With r2SCAN, we obtain for Hf₃Ru₂ (P6₃/m) a volume of 20 Å³ per atom.
Calculations on InGaO3 (R3c) with PET-MAD-S 1.6 (machine-learned potential) (remark: without LO-TO splitting) yield a top optical phonon of 657 cm⁻¹.
As measured, unstrained CoFe (ordered CsCl type, Pm-3m) has an ordered moment of 3.05 μB (for Fe, approximate). With WC, we obtain for CoFe (P-6m2) (-0.5% (0001) biaxial strain) a density of states within about 0.2 eV of the Fermi level of 1.607 states/eV per atom, a mean Fermi velocity of 2.250 10⁵ m/s, a spin polarisation near the Fermi level of -46.66 % and a largest spin moment on one atom of 2.259 μB.
With r2SCAN, we obtain for TiVO₃ (R3c) (-2% (10-10) biaxial strain) a largest spin moment on one atom of 2.111 μB, an energy relative to the unstrained cell of 8.718 meV/atom and a mean in-plane stress, positive in tension of -6.510 GPa.
With r2SCAN, we obtain for a 2D sheet of ZrSnS₂Se₂ (remark: doubtful) an ionization potential of 6.4 eV.
Experiment gives unstrained LiBeAs (ZrSiS type, P4/nmm) a = 3.749, c = 6.219 Å (single crystal, X-ray diffraction) and a density of 3.41 g/cm³ (single crystal). Calculations on LiBeAs (P4/nmm) (+1% axial strain in the [100] direction) with LDA yield a lattice constant c of 6.056 Å, a density of 3.640 g/cm³, a mean distance to the nearest neighbour of 2.394 Å, a shortest distance from As to its first shell of neighbours of 2.295 Å, a longest distance from As to its first shell of neighbours of 2.310 Å and a mean transverse strain of -0.112 %.
Calculations on VAsO₅ (P-1) (+1% (001) biaxial strain) with vdW-DF2 yield a theoretical band gap of 1.3 eV.
Calculations on YSc₂In₂N₅ (Immm) with GLLB-SC yield a theoretical band gap of 2.8 eV.
With LDA, we obtain for Na₂AgMnF₆ (Fm-3m) a density of states within about 0.2 eV of the Fermi level of 0.172 states/eV per atom, a spin polarisation near the Fermi level of 100 % and a largest spin moment on one atom of 3.982 μB.
Calculations on Sn2GePb (P-4m2) with PBEsol (remark: doubtful) yield a mean Fermi velocity of 6.159 10⁵ m/s.
Calculations on Sn₄S₄Se₃Te (P3m1) with PBE+D3(BJ) yield a lattice constant a of 3.772 Å, a lattice constant c of 23.96 Å, a density of 5.442 g/cm³, a mean distance to the nearest neighbour of 2.673 Å, a shortest distance from Se to its first shell of neighbours of 2.706 Å and a longest distance from Se to its first shell of neighbours of 2.721 Å.
As measured, CuInS2 (roquesite, I-42d) has a hole mass of 1.3 m_e (Hall effect). With MS2, we obtain for CuInS₂ (P6₃/mmc) (remark: doubtful) a hole mass (harmonic mean over directions) of 0.775 m_e.
With LAK, we obtain for SiGe (P3m1) (+2.4% (0001) biaxial strain) a volume of 23 Å³ per atom.
In the lab, unstrained Ta2O5 (Amm2) shows a band gap of 4.0 eV (powder, diffuse reflectance). Calculations on Ta₂O₅ (Cmmm) (+0.5% (100) biaxial strain) with HSE06@PBE yield a theoretical smallest direct gap of 4.557 eV.
Calculations on Pd3ZnO4 (Pm-3n) with SevenNet-0 (machine-learned potential) yield a shear modulus (Hill average) of 16.07 GPa, a Young's modulus (Hill average) of 46.69 GPa, an elastic constant C11 of 217.9 GPa, an elastic constant C12 of 136.2 GPa and an elastic constant C44 of 7.59 GPa.
Calculations on CdMg3S3Se (P3m1) with PBEsol yield a hole mass (harmonic mean over directions) of 0.576 m_e, a shear modulus (Hill average) of 17.00 GPa, a Young's modulus (Hill average) of 46.34 GPa, an elastic constant C11 of 80.88 GPa and an elastic constant C12 of 48.43 GPa.
Calculations on paraelectric hexagonal YGaO₃ with PBEsol yield a lowest optical phonon at the zone centre (negative if imaginary) of 97.60 cm⁻¹, a mean electronic relative permittivity of 4.247, a long-wavelength refractive index (mean over directions) of 2.061 and a birefringence (extraordinary less ordinary index) of -0.011.
Calculations on Pb₂ZnF₆ (I4/mmm) (under 5 GPa) with optB88-vdW yield a theoretical smallest direct gap of 4.571 eV.
With PBE, we obtain for Ce₂Pt₂CdPb (Cm) (+3% (001) biaxial strain) a longest distance from Ce to its first shell of neighbours of 3.043 Å and a strain normal to the (001) plane of -2.049 %.
With GFN1-xTB (tight binding), we obtain for a 2D sheet of PtSe₂ a mean in-plane Young's modulus of the sheet of 46.31 N/m.
With PBE+D3, we obtain for Si₃Ge₈C (Pm) a volume of 21 Å³ per atom.
With PW91, we obtain for ScCoBC (P4mm) a density of states within about 0.2 eV of the Fermi level of 0.567 states/eV per atom.
In the lab, unstrained Al2SiO5 (Pnma) shows a volume of 10.38 Å³/atom (298 K, diffraction). Calculations on sillimanite (Al₂SiO₅) (Pnma) (-1% axial strain in the [001] direction) with rigid-ion Morse (force field) yield a volume of 10 Å³ per atom.
Experiment gives Na2CdPb (F-43m) a volume of 25.22 Å³/atom (diffraction). With PBE+D3(BJ), we obtain for Na₂CdPb (F-43m) a volume of 24 Å³ per atom.
As measured, Ga (orthorhombic, Cmce) has a density of 5.9 g/cm³ (293 K). Calculations on Ga-II (I-43d) with r2SCAN yield a lattice constant a of 5.979 Å, a density of 6.501 g/cm³, a mean distance to the nearest neighbour of 2.796 Å, a shortest distance from Ga to its first shell of neighbours of 2.796 Å and a longest distance from Ga to its first shell of neighbours of 2.796 Å.
Calculations on NaHgCl3 (Pm-3m) with r2SCAN yield an energy of formation of -1.1 eV per atom.
Calculations on In₄Ga₃As₇ (R3m) (ordered R3m structure with 29% unlike-atom pairs) with WC (remark: doubtful: it includes the strain energy of another functional's geometry) yield an energy of formation of -0.2 eV per atom.
With PET-OMat-S (machine-learned potential), we obtain for a sheet of TaS2 a mean in-plane Young's modulus of the sheet of 85.72 N/m.
Calculations on RbCdScN₂ (P-4m2) with MACE-MPA-0 (machine-learned potential) (remark: without LO-TO splitting) yield a top optical phonon of 473 cm⁻¹.
With PET-OMat-S (machine-learned potential), we obtain for Mo₃Ni₂Si₁₀ (I4/mmm) an energy of formation of -0.2 eV per atom.
Calculations on RhCu (P-6m2) (+2% (0001) biaxial strain) with SCAN yield a density of states within about 0.2 eV of the Fermi level of 1.045 states/eV per atom, a mean Fermi velocity of 3.551 10⁵ m/s, a spin polarisation near the Fermi level of -43.37 %, a largest spin moment on one atom of 0.489 μB, an energy relative to the unstrained cell of 10.81 meV/atom and a mean in-plane stress, positive in tension of 7.439 GPa.
Calculations on La₂YLuO₆ (P3m1) (ordered P3m1 structure with 30% unlike-atom pairs) with SevenNet-0 (machine-learned potential) yield an energy of formation of -3.5 eV per atom.